First-principles data

Tl<sub>2</sub>HfCl<sub>4</sub>Br<sub>2</sub> (C2/m) was studied in r²SCAN (remark: doubtful: two programs disagree under PBEsol), where its mean electron effective mass equals 1.65 m_e.
Within rSCAN, Cs<sub>4</sub>RbAuO<sub>2</sub>Te (P4/mmm) (constrained to the Cs<sub>4</sub>RbAuO<sub>2</sub>Se lattice) is found to have a mean electron effective mass of 0.90 m_e.
Within PBEsol, LaHgSbS (R-3m) ((0001)-plane biaxial strain: -3.6%) is found to have an energy relative to the unstrained cell of 29.20 meV/atom and a mean in-plane stress, positive in tension of -4.699 GPa.
CsReF<sub>6</sub> (R-3) was studied in PBEsol, where its net magnetic moment equals 0.25 μB/atom.
Zr<sub>2</sub>WTi<sub>2</sub>C<sub>5</sub> (R-3m) (at 4 GPa) was studied in r²SCAN, where its change in volume equals -1.435 %.
Within PBEsol, MgHfNi<sub>4</sub> (F-43m) ((001)-plane biaxial strain: -3.6%) is found to have a volume of 12.4 Å³/atom.
Within PBEsol, CaCoNiPb<sub>2</sub> (P4<sub>2</sub>/mmc) is found to have a reflectance at 589 nm of 49.95 %, a refractive index at 589 nm of 2.920, an extinction coefficient at 589 nm of 2.823, a refractive index at 193 nm of 1.028 and an extinction coefficient at 193 nm of 2.174.
Within PBEsol, BaCa<sub>3</sub>S<sub>4</sub> (Cmmm) (P2/m atomic arrangement) is found to have a volume of 24.9 Å³/atom.
Within B3LYP, Cs2La2OSe3 (P3m1) is found to have a calculated band gap of 2.94 eV.
Within GFN1-xTB (tight binding), GeSi<sub>4</sub>C (Imm2) (ε_[010] = +1.6%, uniaxial) (remark: doubtful: the gap is so narrow that the bands may be crossed or inverted) is found to have a calculated band gap of 0.10 eV.
In6GaBi (P4/mmm) (+3% biaxial strain in the (100) plane, other dimensions held) was studied in MACE-MPA-0 (machine-learned potential), where its energy relative to the unstrained cell equals 9.536 meV/atom and its mean in-plane stress, positive in tension equals 1.754 GPa.
Sc<sub>3</sub>RhCu<sub>2</sub>Al<sub>3</sub> (P-62m) was studied in PBEsol+DMFT, where its calculated band gap equals 0.00 eV.
Within PBEsol, Hg2MgTe3 (I4/mmm) is found to have a lowest optical phonon at the zone centre (negative if imaginary) of 22.56 cm⁻¹.
Within rVV10, C<sub>11</sub>H<sub>24</sub>Cl<sub>6</sub>Al<sub>2</sub>Te<sub>2</sub> (P-1) is found to have a volume of 12.9 Å³/atom.
Within r²SCAN, Zr<sub>3</sub>Ni<sub>4</sub>Si<sub>3</sub>Ge (Imm2) ((001)-plane biaxial strain: -3%) is found to have a volume of 13.8 Å³/atom.
Mn<sub>4</sub>NiAl<sub>5</sub> (P4/mmm) ((100)-plane biaxial strain: +1%) was studied in r²SCAN, where its net magnetic moment equals 1.08 μB/atom. As measured, unstrained Ni0.2Mn0.8Al (alloy, Pm-3m) has a saturation moment per atom of 0.62 μB (4 K, vibrating sample magnetometry).